{"formula": "OSr", "sg": "P4/nmm, #129", "xc": "LDA", "remark": "without LO-TO splitting", "ω_max(Γ) [cm⁻¹]": 388, "lab value": "OSr (Fm-3m): highest zone-centre phonon 224.2 cm⁻¹ (TO mode)"}